First-principles data

- Hf2ZrC3 (space group I4/mmm): r²SCAN atomic volume 12.7 A^3/atom
- tetragonal tungsten disilicide (space group I4/mmm), -1.5% biaxial strain in the (001) plane: PBE atomic volume 13.4 A^3/atom [experimental value: unstrained WSi2 (I4/mmm): volume 13.48 Å³/atom (diffraction)]
- ordered Pt2Ge0.5Si0.5 (space group C2/m), at 1.5 GPa: PET-OMat-S (machine-learned potential) atomic volume 16.3 A^3/atom
- Cu2InAlO4 (space group P-3m1), +3% biaxial strain in the (10-10) plane: SevenNet-l3i5 (machine-learned potential) atomic volume 12.5 A^3/atom
- CoNiAl2 (space group Pmm2), +1% uniaxial strain along [001]: PBE atomic volume 12.5 A^3/atom
- ordered Si0.5Ge0.5 (space group Imm2): MACE-MPA-0 (machine-learned potential) atomic volume 21.7 A^3/atom
- B2 MgAg (space group Pm-3m): PBEsol atomic volume 17.7 A^3/atom [experimental value: volume 17.64 Å³/atom (diffraction)]
- CrMoN2 (space group P3m1), -2% uniaxial strain along [1-100]: TPSS atomic volume 9.1 A^3/atom
- AgInGe2O6 (space group R-3): PBEsol atomic volume 13.7 A^3/atom
- Co6CrO8 (space group P-1): PBE+U atomic volume 10.2 A^3/atom
- Nb2Se5 (space group I4/mmm), at 2 GPa: PBEsol atomic volume 37.2 A^3/atom
- ZrTaW4N6 (space group P3m1), +1.5% biaxial strain in the (0001) plane: MACE-MPA-0 (machine-learned potential) atomic volume 10.6 A^3/atom
- copper indium diselenide (space group Pmn2_1), -2% biaxial strain in the (010) plane: PBE atomic volume 25.0 A^3/atom [experimental value: unstrained CuInSe2 (I-42d): volume 24.26 Å³/atom (diffraction)]
- omega-titanium, -1.6% biaxial strain in the (11-20) plane: PBE atomic volume 16.8 A^3/atom [experimental value: unstrained Ti (P63/mmc): volume 17.66 Å³/atom (diffraction)]
- MnSb2O4 (space group P42/mbc): PBE+U atomic volume 17.3 A^3/atom
- SnZnO2 (space group Pm), at 4 GPa: PET-OMat-S+D3(BJ) (machine-learned potential) atomic volume 13.9 A^3/atom